DFT results

r²SCAN run on Y2Ni17 in R-3m finished: net magnetic moment μ = 0.47 μ_B/atom [experiment: Y2Ni17 (P63/mmc): saturation moment per atom 0.242 μB (magnetic measurement)]
PBE run on defect chalcopyrite HgAl2Se4 in I-4 finished: net magnetic moment μ = 0.00 μ_B/atom
r²SCAN run on KHg3 in Pm-3m finished: net magnetic moment μ = 0.00 μ_B/atom
r²SCAN run on Na2ICl3 in C2/m finished: net magnetic moment μ = 0.00 μ_B/atom
r2SCAN+rVV10 run on RbCaBr3 in Pnma finished: net magnetic moment μ = 0.00 μ_B/atom
r²SCAN run on La2Ti3O9 in P4/mmm finished: net magnetic moment μ = 0.00 μ_B/atom
PBE run on BaMg2Al2N4 in P4/m finished: net magnetic moment μ = 0.00 μ_B/atom
r2SCAN+rVV10 run on EuOBr in P4/nmm (remark: the magnetic order is undecided) finished: net magnetic moment μ = 2.00 μ_B/atom
optB86b-vdW run on BaTcSi in P4/nmm finished: net magnetic moment μ = 0.00 μ_B/atom
r²SCAN run on V2SbS4Cl3 in P3 (remark: the magnetic order is undecided) finished: net magnetic moment μ = 0.20 μ_B/atom
r²SCAN run on antiperovskite Fe3RhN finished: net magnetic moment μ = 1.92 μ_B/atom [experiment: net moment 1.66 μB/atom (from the saturation magnetisation)]
r²SCAN run on CaH2B2O5 in I-42m finished: net magnetic moment μ = 0.00 μ_B/atom
r2SCAN+rVV10 run on Pb3(PF6)F5 in C2/m finished: net magnetic moment μ = 0.00 μ_B/atom
r2SCAN+rVV10 run on KCuMnSe2 in I-4m2 finished: net magnetic moment μ = 0.00 μ_B/atom
r2SCAN+rVV10 run on AgF2 in C2/m finished: net magnetic moment μ = 0.00 μ_B/atom
r2SCAN+U run on Cr(SO4)Cl in C2/c finished: net magnetic moment μ = 0.00 μ_B/atom
r2SCAN+U run on Cs2Fe(SO4)F2 in P21 finished: net magnetic moment μ = 0.00 μ_B/atom
r²SCAN run on Mg3WN4 in P2/c finished: net magnetic moment μ = 0.00 μ_B/atom
PBE run on MgNi2H3 in I4/mmm finished: net magnetic moment μ = 0.00 μ_B/atom
r²SCAN run on Ra2PdTeO6 in Fm-3m finished: net magnetic moment μ = 0.00 μ_B/atom
r2SCAN+U run on Co3O2(BO3) in P2/m finished: net magnetic moment μ = 0.00 μ_B/atom
r²SCAN run on Na2SnS3 in C2/m finished: net magnetic moment μ = 0.00 μ_B/atom
r2SCAN+rVV10 run on CuBe3S4 in I-42m finished: net magnetic moment μ = 0.00 μ_B/atom
r2SCAN+rVV10 run on Au2ThCl6 in Ibam finished: net magnetic moment μ = 0.00 μ_B/atom